rubidium hexachlorozirconate [R-3, No. 148], +2.4% biaxial strain parallel to (11-20)
functional: r2SCAN+D3(BJ)
volume: 29.5 Å³ per atom
measured: unstrained Rb2ZrCl6 (Fm-3m): volume = 29.29 Å³/atom (diffraction)

Li2CdSiTe4 [I-42m, No. 121]
functional: DFT (LDA)
energy of formation: -0.47 eV per atom

ordered HgS0.4Se0.4Te0.2 [Imm2, No. 44]
functional: M08-SO
calculated smallest direct gap: 0.893 eV

LaHfRh2 [P4/mmm, No. 123]
functional: DFT-HSE06
volume: 19.8 Å³ per atom